Calculated properties

BiLiCd (P4/nmm), at the lattice parameters of MgLiBi
functional: GGA-PBEsol
remark: without LO-TO splitting
ω_max(Γ): 310 cm⁻¹

Sr2KAsI2 (P-6m2), at the lattice parameters of RbSr2AsI2
functional: GGA-PBEsol
remark: without LO-TO splitting
ω_max(Γ): 172 cm⁻¹

ZrAlCN (P4/mmm), +0.75% biaxial strain parallel to (001)
functional: PET-OMAD-S (machine-learned potential)
remark: without LO-TO splitting
ω_max(Γ): 590 cm⁻¹

GaCuO2 (P3m1)
functional: GGA-PBE
remark: without LO-TO splitting
ω_max(Γ): 546 cm⁻¹
measured: GaCuO2 (rhombohedral delafossite, R-3m): highest zone-centre phonon 729 cm⁻¹ (Raman spectroscopy)

CsCl-type TlMg, +1.5% (001) biaxial strain, out-of-plane dimension fixed
functional: PET-MAD-S 1.6 (machine-learned potential)
remark: without LO-TO splitting
ω_max(Γ): 138 cm⁻¹

Na4GeCS6 (Cm)
functional: GGA-PBE
remark: without LO-TO splitting
ω_max(Γ): 931 cm⁻¹

Al2Ta (P6_222)
functional: GGA-PBEsol
remark: without LO-TO splitting
ω_max(Γ): 349 cm⁻¹

Ti5SnN8 (R-3m)
functional: MACE-MPA-0 (machine-learned potential)
remark: without LO-TO splitting
ω_max(Γ): 714 cm⁻¹

InGaTe2 (P4/mmm)
functional: GGA-PBEsol
remark: without LO-TO splitting
ω_max(Γ): 137 cm⁻¹

Hg2O (Pn-3m)
functional: GGA-PBE
remark: without LO-TO splitting
ω_max(Γ): 290 cm⁻¹

Sb2Se3 (Pnma)
functional: PBE+D3(BJ)
remark: without LO-TO splitting
ω_max(Γ): 215 cm⁻¹
measured: highest zone-centre phonon 213 cm⁻¹ (at 300 K, by Raman spectroscopy, on a single crystal)

AlIn2SbAs2 (I-4m2)
functional: GGA-PBE
remark: without LO-TO splitting
ω_max(Γ): 315 cm⁻¹